Computed values

[DFT-PBEsol] Na₄TiP₂O₉ (space group Cmme), +2% uniaxial strain along [001]: atomic volume = 13 Å³ per atom
[Stillinger-Weber (force field)] ordered Hg₀.₂₅Zn₀.₇₅Se (space group P3m1): atomic volume = 24 Å³ per atom
[DFT-PBEsol] FeSi-type OsSi (space group P213): atomic volume = 13 Å³ per atom; vs experiment: volume = 13.22 Å³/atom (diffraction)
[DFT-PBEsol] cubic perovskite SrHfO₃: atomic volume = 14 Å³ per atom